| compound | space group | functional | result | measured |
|---|---|---|---|---|
| L21 Rh2MnPb | - | r2SCAN | spontaneous magnetization 0.91 T; spin polarization P at the Fermi energy 58 % | saturation moment per atom 1.03 μB (saturation magnetisation) |
| Mo2NiRu | P4/mmm | r2SCAN | bulk modulus 279 GPa | - |
| La2Fe5B4 | Fmmm | r2SCAN | closest Fe–B contact distance 2.02 Å; closest La–B contact distance 2.89 Å | - |
| Zn2AsI | I-42d | HSE06 | calculated E_g 2.30 eV | - |